Calculated properties

| crystal | space group | system | method | calculated band gap [eV] | experiment |
|---|---|---|---|---|---|
| CsNO3 | P31 | - | B3LYP | 5.70 | - |
| rock-salt tin telluride | Fm3̄m, #225 | - | rVV10 | 0.12 | band gap 0.18 eV (rock salt) |
| HgTe | F-43m | - | vdW-DF-cx | 0.00 | band gap 0 eV (a semimetal, at an unstated temperature) |
| Na₂W₂O₇ (sodium ditungstate) | Cmce, #64 | - | B3LYP | 5.74 | - |
| SiS2-type beryllium chloride | - | - | r²SCAN0 | 9.02 | - |
| cotunnite (lead chloride) | - | structure relaxed with r2SCAN+rVV10 | G₀W₀@r²SCAN | 5.67 | band gap 4.88 eV (orthorhombic, 298 K) |
| RbSb | P2₁2₁2₁, #19 | - | HSE06 | 1.09 | band gap 0.88 eV |
| LBO (LiB3O5) | Pna21 | on the r2SCAN structure | QSGW with the vertex | 11.22 | band gap 7.75 eV (298 K, direct) |